Computed values

Formula, Space group, Case, Theory, Remark, Result, lab value
tetragonal NbPd₇ (100) surface, No. 139, 9.8 Å thick layer, r2SCAN+SOC, -, density of states within about 0.2 eV of the Fermi level 0.641 states/eV per atom, -
tetragonal CoPdNi₂, No. 119, "neutral O interstitial, 32-atom supercell", AM05, -, density of states within about 0.4 eV of the Fermi level 1.316 states/eV per atom; spin polarisation near the Fermi level -64.75 %; largest spin moment on one atom 1.825 μB, -
Ba3Zn2Sn2, C2/m, "neutral Zn vacancy, 28-atom cell", DFT-r2SCAN, -, density of states within about 0.4 eV of the Fermi level 0.558 states/eV per atom, -
tetragonal Ti₅RhPd₄, No. 123, "Sc substituting for Ti (site 1 of 3), 1 out of 20", DFT-r2SCAN, -, substitution energy -0.22 eV, -
hexagonal Y₂PTe (11-20) surface, No. 194, 10.1 Å thick layer, DFT-PBEsol, -, calculated band gap 0.00 eV, -
FrNaH2, P4/nmm, -, DFT-PBEsol, -, hole mass (harmonic mean over directions) 1.433 m_e; shear modulus (Hill average) 7.06 GPa; Young's modulus (Hill average) 18.21 GPa; elastic constant C11 22.34 GPa; elastic constant C12 19.80 GPa, -
rhombohedral Hf₂CrMn₃, No. 166, -, r2SCAN+rVV10, doubtful, density of states within about 0.4 eV of the Fermi level 0.674 states/eV per atom; spin polarisation near the Fermi level -3.49 %; largest spin moment on one atom 2.745 μB, -
VCr2Mn3, P4/mmm, -, DFT (LDA), -, density of states within about 0.2 eV of the Fermi level 1.405 states/eV per atom, -
orthorhombic Ba₅Pd₂Au, No. 69, "neutral vacant Au site, relative to the pure elements, supercell of 32 atoms", MACE-MPA-0 (machine-learned potential), -, defect formation energy 1.65 eV, -
orthorhombic Y₂PdGe, No. 38, -, DFT-r2SCAN, -, energy of formation -0.99 eV/atom, -
tetragonal ZrCrB, No. 129, -, DFT-PBEsol, -, energy of formation -0.48 eV/atom, -
trigonal CsK₂ScP₂O₈, No. 164, "Sr substituting for K, 1 out of 4", rev-vdW-DF2, doubtful, net spin moment of the cell 0.997 μB, -
delafossite CuGaO₂, No. 166, -, LDA+U, -, calculated widest gap near the Fermi level 1.202 eV; calculated gap between filled and empty levels 1.202 eV, "band gap = 2.55 eV (powder, optical absorption)"
monoclinic Ti₂SiO₆, No. 9, -, DFT-PBEsol, doubtful, hole mass (harmonic mean over directions) 2.538 m_e, -
monoclinic Ca₂V₂O₇ (110) surface, No. 12, 11.2 Å thick layer, GW (G0W0@PBE), -, calculated smallest direct gap 6.624 eV, "bulk Ca2V2O7 (P-1): band gap = 2.67 eV (powder, UV-visible absorption edge)"
Zr3W3Al2C4, P3m1, "Ti substituting for Zr (site 2 of 3), 1 in 12", r2SCAN+SOC, doubtful: it includes the strain energy of another functional's geometry, substitution energy -0.06 eV, -
monoclinic RbKOsO₂F₄, No. 8, -, rSCAN, doubtful, mean electron mass 5.12 m_e, -
tetragonal MgAl₂O₄, No. 141, "Se substituting for Mg, 1 out of 4", DFT-r2SCAN, -, lattice constant a 5.783 Å; lattice constant c 8.190 Å; mean distance from the doped site to its 4 nearest neighbours 2.151 Å; change in volume per atom 3.939 %, -
triclinic KB₂BiO₆, No. 2, -, r2SCANh, -, calculated band gap 3.08 eV, -
orthorhombic Zr₆C₂O (010) surface, No. 58, 5.6 Å thick layer, DFT-HSE06, -, density of states within about 0.2 eV of the Fermi level 0.729 states/eV per atom, -
tetragonal Zr₄PdAg, No. 123, "neutral vacant Pd site, relative to the pure elements, supercell of 24 atoms", MS-B86bl, doubtful: it includes the strain energy of another functional's geometry, defect formation energy 2.32 eV, -
monoclinic Y₂Pt₆Al (001) surface, No. 12, 12.0 Å thick layer, DFT-HSE06, -, density of states within about 0.2 eV of the Fermi level 0.349 states/eV per atom, -
orthorhombic TiTaAl₄ (010) surface, No. 63, 12.2 Å thick layer, DFT-r2SCAN, -, work function 4.17 eV, -
trigonal Hf₂ZrS₃Se₃, No. 157, "sheet, layer count 1", rev-vdW-DF2, -, hole mass (harmonic mean over directions) 0.207 m_e, -